First-principles data

Calculations on InGaAl2N3P in Ima2, orthorhombic with r2SCAN yield an average volume per atom of 14.0 Å³ per atom.
With LDA, we obtain for Hg2CdSTe2 in I-4m2, tetragonal an average volume per atom of 30.0 Å³ per atom.
Calculations on AuAgBr5 in C2/m with r2SCAN (remark: doubtful: the cells may differ in a second way, such as a distortion that only some of them made, so their differences needn't come from the stated change) yield an average volume per atom of 33.4 Å³ per atom.
With r2SCAN, we obtain for HfNbLiCuSn4 in Pmm2, orthorhombic an average volume per atom of 19.4 Å³ per atom.
Calculations on FeCoRuGe in R3m, rhombohedral with r2SCAN yield an average volume per atom of 12.5 Å³ per atom.
With PET-OMat-S (machine-learned potential), we obtain for Co4Ag3 in R-3m, rhombohedral (-1.5% uniaxial strain along [11-20]) an average volume per atom of 13.9 Å³ per atom.
Calculations on Zr2PtS6 in P-31m (+2% biaxial strain in the (0001) plane) with rev-vdW-DF2 yield an average volume per atom of 22.2 Å³ per atom.
With WC, we obtain for K in Im-3m an average volume per atom of 72.6 Å³ per atom. In experiments on it, the volume is 72.23 Å³/atom (78 K, diffraction).